Computed values

DFT (r2SCAN) run on lanthanum iridium germanide (LaIrGe3) (I4mm, no. 107), arsenic-on-germanium substitution (5-fold site), 1 in 15 finished: lattice constant a = 4.455 Å, lattice constant c = 10.10 Å, mean distance from the doped site to its nearest neighbour = 2.407 Å, change in volume per atom = 0.280 %
DFT (PBE) run on magnesium germanide (Mg5Ge) (R32, no. 155) finished: lattice constant a = 5.403 Å, lattice constant c = 15.28 Å
DFT (PBE) run on Ba2FeTaO6 (P4/mmm), N substituting for O (next to 1 Ta), 4.17% N finished: lattice constant a = 4.030 Å, lattice constant c = 8.477 Å, mean distance from the doped site to its nearest neighbour = 1.808 Å, change in volume per atom = 0.073 %
DFT (PBEsol) run on Be4TiV (F-43m) finished: lattice constant a = 6.259 Å
DFT (PBE) run on Si5C (P3m1) finished: lattice constant a = 3.611 Å, lattice constant c = 9.020 Å
DFT (r2SCAN) run on CaGaGeH (P3m1, no. 156) finished: lattice constant a = 4.114 Å, lattice constant c = 4.774 Å, density = 4.353 g/cm³, mean distance to the nearest neighbour = 2.076 Å, shortest distance between two atoms = 1.720 Å [experimental value: a = 4.151, c = 4.8 Å (diffraction)]
DFT (PBEsol) run on ordered Hg0.25Zn0.75S (Pm, no. 6), arsenic-on-sulfur substitution (site 3 of 4), under +2% of biaxial strain in the (010) plane ({11-20} on the underlying hexagonal axes), 1 in 16 finished: lattice constant a = 6.490 Å, lattice constant b = 3.783 Å, lattice constant c = 6.861 Å, mean distance from the doped site to its 4 nearest neighbours = 2.402 Å, change in volume per atom = -0.043 %
PBE+D3(BJ) run on ordered W0.5Mo0.5S0.5Te1.5 (Cm, no. 8) finished: lattice constant a = 13.60 Å, lattice constant b = 3.412 Å, lattice constant c = 5.899 Å, density = 8.503 g/cm³, mean distance to the nearest neighbour = 2.562 Å, β of the conventional cell = 97.45 °
DFT (PBEsol) run on tin arsenide (Sn4As3) (R-3m, no. 166) finished: lattice constant a = 4.082 Å, lattice constant c = 35.90 Å, density = 6.728 g/cm³, mean distance to the nearest neighbour = 2.802 Å, shortest distance between two atoms = 2.763 Å [experimental value: a = 4.09, c = 36.06 Å (laitakarite type)]
DFT (PBE) run on ordered Sn0.75Ge0.25O2 (Pmmm, no. 47) finished: lattice constant a = 3.169 Å, lattice constant b = 6.689 Å, lattice constant c = 6.756 Å
DFT (PBEsol) run on PdPtSTe (Pmm2, no. 25), bismuth-on-platinum substitution, 12.5% Bi finished: lattice constant a = 3.700 Å, lattice constant b = 3.708 Å, lattice constant c = 6.509 Å, mean distance from the doped site to its 4 nearest neighbours = 2.789 Å, change in volume per atom = 1.250 %
DFT (r2SCAN) run on Cd3SSe2 (Imm2, no. 44) finished: lattice constant a = 4.280 Å, lattice constant b = 12.85 Å, lattice constant c = 6.047 Å, density = 5.267 g/cm³, mean distance to the nearest neighbour = 2.586 Å, shortest distance between two atoms = 2.550 Å
DFT (PBEsol) run on ordered In0.5Ga0.5Sb (P1, no. 1) finished: lattice constant a = 4.455 Å, lattice constant b = 7.766 Å, lattice constant c = 11.79 Å
DFT (PBEsol) run on SnCSi (P3m1), In substituting for Sn (4-fold site), 1 in 8 finished: lattice constant a = 3.617 Å, lattice constant c = 9.080 Å, mean distance from the doped site to its 4 nearest neighbours = 2.240 Å, change in volume per atom = -0.221 %
DFT (r2SCAN) run on Co4HfZrSi4 (C2/m) finished: lattice constant a = 10.27 Å, lattice constant b = 3.708 Å, lattice constant c = 7.417 Å, density = 7.788 g/cm³, mean distance to the nearest neighbour = 2.348 Å, β of the conventional cell = 111.2 °
DFT-LDA run on tantalum niobium carbide (TaNbC) (P2/m, no. 10) finished: lattice constant a = 4.910 Å, lattice constant b = 3.090 Å, lattice constant c = 5.349 Å
DFT-LDA run on lanthanum manganese gold silicide (La2Mn3AuSi4) (C222, no. 21) finished: lattice constant a = 5.739 Å, lattice constant b = 5.741 Å, lattice constant c = 10.16 Å
DFT (PBEsol) run on alpha-cristobalite SiO2, boron-on-silicon substitution, 25% B finished: lattice constant a = 4.841 Å, mean distance from the doped site to its 4 nearest neighbours = 1.458 Å, change in volume per atom = -12.40 %
DFT (PBEsol) run on InGaAlSb3 (Cm) finished: lattice constant a = 7.669 Å, lattice constant b = 13.29 Å, lattice constant c = 7.673 Å, density = 5.191 g/cm³, mean distance to the nearest neighbour = 2.680 Å, β of the conventional cell = 109.3 °
DFT (PBE) run on HfSnSi2O8 (I-4m2, no. 119), boron-on-silicon substitution (site 1 of 2), 12.5% B finished: lattice constant a = 6.622 Å, lattice constant c = 5.995 Å, mean distance from the doped site to its 4 nearest neighbours = 1.497 Å, change in volume per atom = -0.939 %
DFT (PBEsol) run on Mg2BeZn2S5 (R3m) finished: lattice constant a = 3.785 Å, lattice constant c = 47.00 Å
rev-vdW-DF2 run on Pt2SSe3 (Pm), Sb substituting for Pt (next to 2 S and 4 Se), 1 in 8 finished: lattice constant a = 5.094 Å, lattice constant b = 3.749 Å, lattice constant c = 6.489 Å, mean distance from the doped site to its 6 nearest neighbours = 2.698 Å, change in volume per atom = 3.356 %
rev-vdW-DF2 run on CrSe2 (P63/mmc), I substituting for Se, under +1% of biaxial strain in the (0001) plane, 25% I finished: lattice constant a = 3.227 Å, lattice constant c = 13.16 Å, mean distance from the doped site to its 3 nearest neighbours = 2.684 Å, change in volume per atom = 3.751 %
DFT (r2SCAN) run on barium zirconium tin oxide (Ba2ZrSnO6) (Fm-3m, no. 225), aluminum-on-tin substitution, 1 in 4 finished: lattice constant a = 8.284 Å, mean distance from the doped site to its 6 nearest neighbours = 1.990 Å, change in volume per atom = -1.688 %
DFT (PBE) run on ordered LiTa0.5Nb0.5O3 (Amm2, no. 38) finished: lattice constant a = 5.674 Å, lattice constant b = 6.635 Å, lattice constant c = 7.633 Å
DFT (PBEsol) run on CoNi3Si8 (Cmmm) finished: lattice constant a = 7.574 Å, lattice constant b = 10.70 Å, lattice constant c = 3.785 Å
DFT (r2SCAN) run on MoW2N3 (R32) finished: lattice constant a = 4.953 Å, lattice constant c = 8.600 Å
DFT (PBEsol) run on intermetallic Nb3Al5 (Pmmm, no. 47), indium-on-aluminum substitution (site 1 of 4), 1 in 20 finished: lattice constant a = 3.852 Å, lattice constant b = 4.063 Å, lattice constant c = 8.285 Å, mean distance from the doped site to its 12 nearest neighbours = 2.920 Å, change in volume per atom = 1.069 %
DFT (PBE) run on intermetallic PdNi2 (I4/mmm, no. 139) finished: lattice constant a = 2.656 Å, lattice constant c = 10.62 Å, density = 9.927 g/cm³, mean distance to the nearest neighbour = 2.516 Å, shortest distance between two atoms = 2.449 Å
DFT (PBE) run on Li2ZnSi3 (Cm), As substituting for Si (next to 6 Li, 1 Si and 3 Zn), 1 in 12 finished: lattice constant a = 7.095 Å, lattice constant b = 4.096 Å, lattice constant c = 6.538 Å, mean distance from the doped site to its 10 nearest neighbours = 2.698 Å, change in volume per atom = 1.114 %
DFT (PBE) run on In2NP (P3m1, no. 156), carbon-on-nitrogen substitution, 1 in 9 finished: lattice constant a = 3.855 Å, lattice constant c = 6.511 Å, mean distance from the doped site to its 4 nearest neighbours = 2.249 Å, change in volume per atom = -0.190 %
DFT (PBEsol) run on ordered AlP0.5As0.5 (Cm, no. 8), tin-on-arsenic substitution (site 3 of 3), 8.33% Sn finished: lattice constant a = 20.59 Å, lattice constant b = 3.927 Å, lattice constant c = 6.877 Å, mean distance from the doped site to its 4 nearest neighbours = 2.602 Å, change in volume per atom = 1.078 %